DFT results

According to r2SCAN+U, V2Si4O11 [P-1] (remark: the magnetic order is undecided) has a magnetic moment of 0.0 μB/atom.
At the the RPA on the volume (on PBEsol's orbitals) level, rhombohedral Na4Pt3O8 [R-3m] shows a volume by the RPA of 12.69 Å³ per atom.
According to r2SCAN+rVV10, chalcopyrite CdSnP2 has a magnetic moment of 0.0 μB/atom.
At the AFQMC on cohesion (with the RPA's size correction) level, Sn2O3 [R-3] shows a cohesive energy by AFQMC of 4.671 eV per atom and a share of the cohesive energy that comes from correlation of 47 %.
At the r²SCAN level, cubic Pt7Cu [Fm-3m] shows a volume of 15 Å³/atom. As measured, Pt7Cu (Fm-3m) has a volume of 14.77 Å³/atom (diffraction).
According to HSE06, rhombohedral Hg3MnS4 [R3m] has a magnetic moment of 0.0 μB/atom.
According to r²SCAN, orthorhombic VTe5 [Cmcm] has a formation energy of -0.2 eV/atom.
According to r²SCAN, a (001)-oriented surface of tetragonal V2Ru3In [P4/mmm] has a surface energy of 1.6 J/m2.
According to r²SCAN, orthorhombic ScFe4Si2 [Pnnm] has a volume of 13 Å³/atom.
According to PBE0, α-SrMnO3 [P63/mmc] has a magnetic moment of 0.0 μB/atom.
At the r²SCAN level, MnRh4Sn6 [I-42m] shows a volume of 21 Å³/atom.
According to HSE06, KCrS2 [R-3m] has a computed least direct gap of 2.90 eV.
At the r²SCAN level, BaSn3S4 [Pm] shows a density of 4.77 g/cm³, an energy above competing phases of 43 meV/atom and a cohesive energy of 3.91 eV/atom.
According to r2SCAN+U, tetragonal Ba2GdCu3O6 [P4/mmm] has a shear modulus of 46 GPa and a Young's modulus of 122 GPa.
At the r²SCAN level, a (150)-oriented surface of orthorhombic RbCu2S3 [Cmcm] shows a work function of 4.0 eV.
At the the RPA on formation and cohesion (on r2SCAN's orbitals) level, tetragonal LiCuIn2Se4 [I-4] (remark: from fcc In) shows a formation energy by the RPA of -0.796 eV per atom.
At the r²SCAN level, tetragonal PuCo2B2 [I4/mmm] shows a bulk modulus of 143 GPa.
According to r²SCAN, half-Heusler LiMgSb has a shear modulus of 10 GPa and a Young's modulus of 27 GPa.
At the r²SCAN level, tetragonal Ag2InAlSe4 [I-4] shows a magnetic moment of 0.0 μB/atom.
According to HSE06, cubic YInO3 [Pm-3m] has a formation energy of -2.0 eV/atom.
At the r²SCAN level, a (101)-oriented surface of tetragonal Pd5InSi [P4/mmm] shows a surface energy of 1.5 J/m2.
At the r2SCAN, quasi-harmonic to first order level, orthorhombic MgVO3 [Cmcm] shows a thermal expansion along c at 300 K by r2SCAN of 3.2 10⁻⁶/K.
At the r2SCAN+rVV10 level, Ba3V2O8 [R-3m] shows a formation energy of -3.2 eV/atom.
According to r²SCAN, orthorhombic LaV3O9 [C2221] has a density of 3.44 g/cm³, an energy above competing phases of 28 meV/atom and a cohesive energy of 6.15 eV/atom.
According to r²SCAN, B2 RuGa has a density of 10.52 g/cm³, an energy above competing phases of 7 meV/atom, a cohesive energy of 4.88 eV/atom and a states at Fermi level of 0.88 per eV per atom.
According to derived from the RPA on the spins' coupling (on r2SCAN+U's orbitals), trigonal MnAs2O6 [P-31m] (remark: too small to rank the orders) has an absolute difference in energy between parallel spins and the best other order by the RPA of 3 meV per magnetic atom.
At the r²SCAN level, the (001) surface of Co3ZnB2 [C2/m] shows a surface energy of 1.8 J/m2.
At the r2SCAN+DMFT at 600 K with a fixed double counting, paramagnetic level, YCoSn [Pnma] shows a paramagnet's gap by DMFT of 0.0 eV, a largest instantaneous local moment along one axis by DMFT of 1.47 μB and a paramagnet's largest lasting local moment along one axis by DMFT of 0.39 μB.
At the r2SCAN+rVV10 level, monoclinic Nd2OsSi2 [C2/m] (remark: 4f moments left out; the magnetic order is undecided) shows a largest atomic moment of 0.11 μB, a magnetisation of 0.04 T and a size of the spin polarisation at Fermi level of 42 %.
At the r²SCAN level, orthorhombic LiCoMnO4 [Imma] shows a volume of 9 Å³/atom.
According to r²SCAN, orthorhombic MnCoB3 [Cmcm] has a volume of 8 Å³/atom.
At the r²SCAN level, InGeTe [R-3m] shows a volume of 32 Å³/atom.